First-principles data

With r²SCAN, we obtain for tetragonal O4 Sc4 Ti1 in I4/m a density of 4.522 g/cm³, a mean distance to the nearest neighbour of 2.182 Å, a lattice constant a of 6.903 Å, a lattice constant c of 4.496 Å and a mean distance from the O site to its 6 nearest neighbours of 2.208 Å.

Calculations on orthorhombic Ga1 N7 Sc6 in Immm with HSE06 yield a density of 4.696 g/cm³, a mean distance to the nearest neighbour of 2.211 Å, a lattice constant a of 3.148 Å, a lattice constant b of 4.477 Å, a lattice constant c of 21.95 Å and a mean distance from the Ga site to its 6 nearest neighbours of 2.195 Å.

Calculations on tetragonal Au2 Cu1 Ni1 Ti2 Zn2 in P-4m2 with r²SCAN yield a density of 10.60 g/cm³, a mean distance to the nearest neighbour of 2.649 Å and a mean distance from the Au site to its 8 nearest neighbours of 2.664 Å.

With r²SCAN, we obtain for hexagonal Al2 V1 in P6/mmm a density of 4.010 g/cm³, a mean distance to the nearest neighbour of 2.558 Å, a lattice constant a of 4.348 Å, a lattice constant c of 2.653 Å and a mean distance from the V site to its 14 nearest neighbours of 2.813 Å.

Calculations on cubic Ca3SiO5 (C3S) in P-43m with r²SCAN yield a density of 3.099 g/cm³, a mean distance to the nearest neighbour of 1.971 Å, a lattice constant a of 4.964 Å and a mean distance from Ca to its 6 nearest neighbours of 2.411 Å. In experiments on Ca3SiO5 (hexagonal, R3m), the density is 3.224 g/cm³.

With r²SCAN, we obtain for monoclinic Hg1 I4 Pb2 in C2/m a density of 5.173 g/cm³, a mean distance to the nearest neighbour of 3.359 Å, a lattice constant a of 21.00 Å, a lattice constant b of 4.604 Å, a lattice constant c of 8.032 Å and a β of the conventional cell of 111.8 °.

With PBEsol, we obtain for YGa in Cmcm a density of 5.687 g/cm³, a mean distance to the nearest neighbour of 2.800 Å, a lattice constant a of 4.280 Å, a lattice constant b of 10.79 Å, a lattice constant c of 4.013 Å and a mean distance from the Ga site to its 2 nearest neighbours of 2.585 Å. In the lab, it shows a = 4.302, b = 10.86, c = 4.073 Å (on the paper's own axes).

Calculations on tetragonal Co1 Cu2 Ni1 Ru2 Ti6 in I4mm with r²SCAN yield a density of 7.287 g/cm³, a mean distance to the nearest neighbour of 2.606 Å, a lattice constant a of 4.303 Å, a lattice constant c of 18.07 Å, a mean distance from Co to its 8 nearest neighbours of 2.595 Å and a mean distance from Ni to its 8 nearest neighbours of 2.594 Å.

With HSE06, we obtain for rhombohedral Fe3 P2 Ti2 in R3m a density of 6.616 g/cm³, a mean distance to the nearest neighbour of 2.333 Å, a lattice constant a of 3.869 Å, a lattice constant c of 18.89 Å and a mean distance from the Fe site to its first shell of neighbours of 2.490 Å.

Calculations on MgHgPb2P4 in I-4 with r²SCAN yield a density of 5.924 g/cm³, a mean distance to the nearest neighbour of 2.568 Å, a lattice constant a of 5.988 Å, a lattice constant c of 11.93 Å and a mean distance from the Pb site to its 4 nearest neighbours of 2.624 Å.

Calculations on orthorhombic Al3 Ga1 V4 Zr4 in Amm2 with PBEsol yield a density of 5.814 g/cm³, a mean distance to the nearest neighbour of 2.667 Å, a lattice constant a of 5.251 Å, a lattice constant b of 5.251 Å, a lattice constant c of 14.90 Å and a mean distance from the V site to its 8 nearest neighbours of 2.628 Å.

Calculations on InAl3Ga3P4Sb3 in Cm with HSE06 yield a density of 4.331 g/cm³, a mean distance to the nearest neighbour of 2.445 Å, a lattice constant a of 13.69 Å, a lattice constant b of 4.100 Å, a lattice constant c of 12.27 Å and a β of the conventional cell of 95.47 °.